Experimentally, TaO2F (perovskite-type with empty A site, Pm-3m) at ambient pressure has a band gap of 4.1 eV (powder, diffuse reflectance).
Task: estimate the HSE06@PBE result for tantalum dioxide fluoride (TaO2F) (space group #131) (under an applied pressure of 4.5 GPa).
Answer: theoretical band gap 3.9 eV